Calculated properties

- fluorite-type LuH2 [Fm-3m], +1.5% shear strain between [001] and [110]: DFT (PBEsol) resistivity ρ at 300 K 12 uOhm cm [experimental value: unstrained LuH2 (cubic fluorite, Fm-3m): resistivity 9.3 μΩ cm (295 K, four-probe resistivity)]
- epsilon-dititanium nitride [P42/mnm, No. 136], uniaxial strain ∥ [110]: +0.75%: hybrid DFT (HSE06) calculated band gap 0.0 eV
- rhombohedral Ti3MoC3N [R3m, No. 160]: DFT (r2SCAN) DOS near EF (about ±0.2 eV) 0.368 states/eV per atom
- orthorhombic Ga2AsSb [Pmn21, No. 31]: DFT (r2SCAN) cell volume per atom 26 A^3/atom